Formula, Symmetry, Case, Functional, Remark, Result, measured
LuGa3C3, "Cc, monoclinic", -, r²SCAN, -, effective mass of electrons 0.59 m_0, -
Ge4SSe3, Pm, "+2% uniaxial strain along [010], other dimensions held", r2SCAN+rVV10, doubtful, effective mass of electrons 0.28 m_0, -
AlB4Sb3As2, R3m, -, r²SCAN, doubtful: the cell's symmetry or starting geometry may have kept it from a lower structure, D(E) averaged from about 0.2 eV below to about 0.2 eV above EF 0.265 states/eV per atom, -
Al2TiO5, "Pnnm, orthorhombic", -, PBEsol, -, V/N 11.7 Å^3/atom, -
In2GaN3, "P3m1, trigonal", -, PET-OMat-S (machine-learned potential), -, V/N 14.6 Å^3/atom, -
beta-PbO, Pbcm, at 0.5 GPa, HSE06+D3, -, computed minimum direct band gap 3.377 eV; harmonic mean of the directional hole effective masses 7.016 m_0, "PbO (P4/nmm) at ambient pressure: smallest direct gap 2.84 eV (300 K, optical absorption)"
TiNi2Si3, "R3m, rhombohedral", at p = 4.5 GPa, r²SCAN, -, lattice constant a 3.802 Å; cell parameter along the c axis 19.10 Å; D_calc 5.198 g/cm3; avg. NN distance rNN 2.323 Å; min. Si–1NN distance 2.298 Å; first-shell Si bond distance (max.) 2.728 Å, -
Ta6CrOsRu4, "Immm, orthorhombic", -, v2-sregTM, -, D(E) averaged from about 0.4 eV below to about 0.4 eV above EF 0.873 states/eV per atom, -
NiSb4Te7, P-3m1, -, r2SCAN+rVV10, -, lattice constant a 4.169 Å; cell parameter along the c axis 23.88 Å; D_calc 6.647 g/cm3; avg. NN distance rNN 2.933 Å; min. Te–1NN distance 2.731 Å; first-shell Te bond distance (max.) 3.149 Å, -
CrRh3, Pm-3m, +2.4% uniaxial strain along [111], LAK, -, magnetic moment per atom 0.44 Bohr magnetons per atom, -
Hg3ZnSTe3, "R3m, rhombohedral", [11-20]–[0001] shear strain: +3.6%, MS0, doubtful: the gap is so narrow that the bands may be crossed or inverted, computed minimum direct band gap 0.089 eV, -
PICl6, P-421m, at 2 GPa, r2SCAN+D3(BJ), -, V/N 26.6 Å^3/atom, -
ZrWN2, "P-6, hexagonal", -, rev-vdW-DF2, -, D(E) averaged from about 0.4 eV below to about 0.4 eV above EF 0.174 states/eV per atom, -
Ca8Co, "Fm-3m, cubic", +1.5% axial strain along [110] at fixed cross-section, PBEsol, -, strain-induced change in total energy 0.980 meV per atom; σ_uniaxial (tensile > 0) 0.538 GPa, -
LaPdPb2, "Cmcm, orthorhombic", -, PBEsol, -, V/N 26.6 Å^3/atom, -
Co2Rh4Ni5, "P-1, triclinic", -, HISS, -, computed band gap 0.00 eV, -
ScAl3N4, "R3m, rhombohedral", "under biaxial strain of -2.25% in the (11-20) plane, other dimensions fixed", PBEsol, -, harmonic mean of the directional hole effective masses 1.075 m_0; strain-induced change in total energy 16.99 meV per atom; average of the two in-plane principal stresses (tension taken as positive) -10.81 GPa, -
SmB5C, P4mm, -, PBEsol+SOC, -, magnetic moment per atom 0.84 Bohr magnetons per atom, -
Pt2Si3, "P63/mmc, hexagonal", ε_biax = +1% in the (10-10) plane, SevenNet-l3i5 (machine-learned potential), -, strain-induced change in total energy 0.620 meV per atom; average of the two in-plane principal stresses (tension taken as positive) 0.684 GPa, -
ZrInAl2, "P4/mmm, tetragonal", -, MACE-MPA-0 (machine-learned potential), -, Voigt–Reuss–Hill shear modulus 46.50 GPa; Young's modulus (Voigt–Reuss–Hill average) 119.5 GPa; elastic stiffness constant C11 129.0 GPa; elastic stiffness constant C12 69.03 GPa; elastic stiffness constant C13 71.04 GPa; elastic stiffness constant C33 154.4 GPa, -
MnAu3In, "P21/m, monoclinic", -, r²SCAN, -, E_form -0.25 eV/atom, -
AgInS2, "R-3m, rhombohedral", -, PET-OMat-S (machine-learned potential), -, V/N 20.3 Å^3/atom, volume 19.76 Å³/atom (diffraction)
Pt5NiZn4, P4/mmm, -, revTPSS, -, magnetic moment per atom 0.10 Bohr magnetons per atom, -
HfAl12, "Fm-3m, cubic", -, PET-OMAD-S (machine-learned potential), without LO-TO splitting, top zone-centre optical mode 480 cm⁻¹, -